First-principles data

With HSEsol, we obtain for a (11-20)-oriented surface of ordered In0.4Ga0.4Al0.2As in R3m (4.2 Å thin film) a calculated minimum direct band gap of 2.364 eV.
Calculations on a (11-20)-oriented surface of ordered Mg0.5Cd0.5Te in P3m1 (6.9 Å thin film) with PBEsol yield an electron affinity (EA) of 3.44 eV.
With HSE06@PBE, we obtain for Pb2SnO3 in P21/m a calculated band gap of 1.04 eV.
With PBE, we obtain for a neutral H interstitial in SrCaCu10 in P6/mmm (36-atom cell, from the pure elements) a formation energy E_f of 0.19 eV.
With PBE, we obtain for Ta3TiSi4 in Fmmm a formation energy from the elements of -0.31 eV per atom.
Calculations on ordered W0.25Mo0.75TeS0.25Se0.75 in Pm with r2SCAN+rVV10 yield a formation energy from the elements of -0.50 eV per atom.
Calculations on TiNbN2 in P4/mmm with revPBE yield an electronic DOS in a window of about ±0.4 eV centered on the Fermi energy of 0.462 states/eV per atom.
Calculations on Si4C3Ge in Amm2 with r2SCAN yield an electronic DOS in a window of about ±0.4 eV centered on the Fermi energy of 0.094 states/eV per atom.
With PBE+D3(BJ), we obtain for ordered SnS1.25Te0.5Se0.25 in Pm a formation energy from the elements of -0.37 eV per atom.
With PBEsol, we obtain for a (1 0 0)-oriented surface of Ba-122 (Ba122) (7.8 Å thin film) a workfunction of 3.51 eV. Experimentally, BaFe2As2 (122-type iron arsenide, I4/mmm) has a work function of 1.8 eV ((001) face, photoemission spectroscopy).
With r2SCAN, we obtain for a (0 1 0)-oriented surface of Mg2SnS3 in Immm (11.0 Å thin film) a calculated minimum direct band gap of 2.312 eV.
With PBEsol, we obtain for ScInGaN3 in P3m1 a V/N of 11.1 A^3/atom.
Calculations on CdTe (cadmium telluride) with PBEsol+D3(BJ) yield a V/N of 33.2 A^3/atom. In experiments on it, the volume is 34.01 Å³/atom (diffraction).
With PBE, we obtain for a neutral F interstitial in WO3 in Pm-3m (32-atom cell) a calculated largest gap near EF of 0.572 eV and a calculated electronic gap between occupied and empty levels of 0.000 eV. Experiment gives undoped WO3 (P21/c) a band gap of 2.8 eV (approximate).
Calculations on cristobalite-type germanium dioxide in P41212 with PBEsol yield a calculated band gap of 3.38 eV. Experiment gives GeO2 (amorphous) an optical gap of 5.6 eV (absorption edge, fused glass).
Calculations on the (001) surface of CoCu5 in P2/m (12.4 Å film) with MEAM (force field) yield a surface energy σ of 1.19 J m⁻².
Calculations on Sc2FeCoO6 in R3 with PBEsol yield a bulk modulus B0 of 205 GPa.
With HSE06, we obtain for GeSi5N8 in Pm a calculated largest gap near EF of 5.637 eV and a calculated electronic gap between occupied and empty levels of 5.637 eV.
Calculations on a neutral Se-on-S antisite (Se_S) (site 2 of 3) in ordered ZnS0.6Se0.2Te0.2 in Imm2 (30-site supercell) with r2SCAN yield a mean outward displacement of first-shell atoms from the defect site of 0.087 angstrom and a largest displacement magnitude among host-lattice atoms of 0.088 angstrom.
Calculations on a (1 1 0)-oriented surface of TiTaC2 in P4/mmm (11.0 Å thin film) with optB88-vdW yield an electronic DOS in a window of about ±0.2 eV centered on the Fermi energy of 0.331 states/eV per atom.
Calculations on an Al dopant on a Zn site (Al_Zn) (site 4 of 4) in ordered Mg0.375Zn0.625O in Cm (1/10 substitution) with r2SCAN+D3(BJ) yield a calculated largest gap near EF of 2.170 eV and a calculated electronic gap between occupied and empty levels of 0.000 eV.
Calculations on a sheet of Sb2SeTe2 in R3m (1 layer) with LDA (remark: doubtful) yield an electron affinity (EA) of 4.35 eV.
Calculations on Hf3O8 in Cmmm with PBE yield an a of 6.706 angstrom, a b of 11.19 angstrom, a unit cell dimension c of 4.098 angstrom, a density ρ of 7.167 g cm⁻³, a mean NN distance of 2.065 angstrom and a shortest nearest-neighbor distance of 2.049 angstrom.
Calculations on a Pb dopant on an Al site (Pb_Al) (next to 3 As and 1 P) in GaAl2P2As in P3m1 (1/8 substitution) with r2SCAN+D3(BJ) (remark: doubtful: it includes the strain energy of another functional's geometry) yield a substitution energy E_sub of 2.70 eV.